Calculated properties

crystal	space group	system	theory	remark	result	measured
AlBN2	Pc	-	GW (G0W0 from HSE06)	-	calculated smallest direct gap 5.035 eV	-
rubidium azide (RbN3)	R-3m	-	PBEsol+D3(BJ)	-	formation energy -0.29 eV per atom	RbN3 (I4/mcm): formation enthalpy = -0.29 kJ/mol
MoZrSi6	P4/mmm	with the lattice vectors of ZrMoAl6	PBEsol+DMFT	-	largest lasting moment of a d shell in the paramagnet 0.324 μB; largest instantaneous moment of a d shell 1.761 μB; mass enhancement of the quasiparticles 1.123	-
ThAg2Cs2S4	C2/m	-	rev-vdW-DF2	-	mean electron effective mass 0.55 electron masses	-
PbMgSSe	C2/m	-	HSE06 hybrid DFT	without LO-TO splitting	highest zone-center phonon frequency 341 cm⁻¹	-
SnZnLi2STe3	Cm	-	HISS	-	volume 28.0 Å³ per atom	-
V2CIn	P6_3/mmc	-	mBEEF	-	formation energy -0.40 eV per atom	-
AlAuNb4C2	P-6m2	-	TPSS	-	calculated band gap 0.00 eV	-
CuNiRuNb	Pmmm	-	r2SCAN meta-GGA	-	lattice constant a 3.517 Å; lattice constant b 3.766 Å; lattice constant c 3.987 Å; density 9.943 g/cm³; mean distance to the nearest neighbour 2.576 Å	-
Zn3Cd3S2Se4	P3m1	uniaxial strain ε = -1.6% along [1-100]	Stillinger-Weber (force field)	-	energy relative to the unstrained cell 1.823 meV/atom; uniaxial stress, positive in tension -1.483 GPa	-
ZrVW	P4/nmm	on the lattice of TiVW	DFT (PBEsol)	-	mean distance to the nearest neighbour 2.630 Å; mean distance from the Zr site to its 14 nearest neighbours 2.966 Å	-
Pd4Si3Ge	Pm	-	r2SCAN meta-GGA	-	mean distance from the Pd site to its 10 nearest neighbours 2.684 Å	-
ordered GaSe0.5S0.5	R3m	-	r2SCAN+rVV10	-	formation energy -0.73 eV per atom	-
tellurium disulfide (TeS2)	C2	applied [001]–[010] shear of +2.25%	HSE06+D3	without LO-TO splitting	highest zone-center phonon frequency 462 cm⁻¹	-
CuPdMnGe2	I-4m2	-	r2SCAN meta-GGA	-	formation energy -0.04 eV per atom	-
ZnSr2AsSb	P2_1/m	-	r2SCAN meta-GGA	-	hole mass (harmonic mean over directions) 0.195 m_e; highest zone-centre vibration of the computed cell 265.1 cm⁻¹	-
stannite-type InZn2CuS4	-	uniaxial strain ε = +2.4% along [110]	PBEsol+D3(BJ)	-	energy relative to the unstrained cell 2.562 meV/atom; uniaxial stress, positive in tension 1.768 GPa	-
ZnCd2MgO4	Amm2	-	r2SCAN meta-GGA	-	formation energy -1.68 eV per atom	-
MgO2	Pa-3	-4.5% biaxial strain in the (001) plane	LAK	-	energy relative to the unstrained cell 43.59 meV/atom; mean in-plane stress, positive in tension -16.89 GPa	-
Heusler AlCo2Nb	-	ε_biax = +1.6% in the (001) plane, all other strains zero	rSCAN	-	net magnetic moment 0.50 μB per atom	unstrained AlCo2Nb (L2_1, Fm-3m): saturation moment per atom = 0.338 μB
ordered PtS1.25Se0.75	Pm	-	rVV10	-	density of states within about 0.4 eV of the Fermi level 0.187 states/eV per atom; shear modulus (Hill average) 33.18 GPa; Young's modulus (Hill average) 82.08 GPa; Poisson's ratio (Hill average) 0.237	-
ordered ZnSe0.5Te0.5	R3m	ε_biax = +3% in the (0001) plane, all other strains zero	r2SCAN meta-GGA	-	energy relative to the unstrained cell 17.16 meV/atom; mean in-plane stress, positive in tension 3.506 GPa	-
LuBrI2	P2_1/m	ε_biax = +1.5% in the (010) plane, all other strains zero	r2SCAN+D3(BJ)	-	calculated smallest direct gap 2.981 eV	-
InMgBr2Cl	P4/mmm	+3% strain along the [110] axis, no transverse cell relaxation	DFT-LDA	-	energy relative to the unstrained cell 3.624 meV/atom; uniaxial stress, positive in tension 1.577 GPa	-
MgZnCd5Te7	Cm	-	r2SCAN meta-GGA	-	calculated smallest direct gap 1.425 eV	-
alpha-divanadium pentoxide	Pmmn	under biaxial strain of +1.5% in the (100) plane	r2SCAN+D3(BJ)	without LO-TO splitting	highest zone-center phonon frequency 1049 cm⁻¹	unstrained V2O5 (layered V2O5 (PDF 41-1426), Pmmn): highest zone-centre phonon = 996 cm⁻¹ (powder, operando Raman spectroscopy)
CaBaH2O2At2	Cm	-	r2SCAN meta-GGA	-	formation energy -2.02 eV per atom	-
In3Ga3As4Bi2	P3m1	-	DFT-LDA	-	density of states within about 0.4 eV of the Fermi level 0.128 states/eV per atom	-
PdLaSi	I4_1md	-	WC	-	density of states within about 0.2 eV of the Fermi level 0.618 states/eV per atom	-
anticotunnite dilithium sulfide	-	under biaxial strain of -1.5% in the (100) plane	r2SCAN meta-GGA	-	calculated band gap 4.48 eV	-
SnCdSr	P6_3mc	-	r2SCAN meta-GGA	without LO-TO splitting	highest zone-center phonon frequency 148 cm⁻¹	-
L12 TiIr3	Pm-3m	at 20 GPa	vdW-DF2	without LO-TO splitting	highest zone-center phonon frequency 215 cm⁻¹	-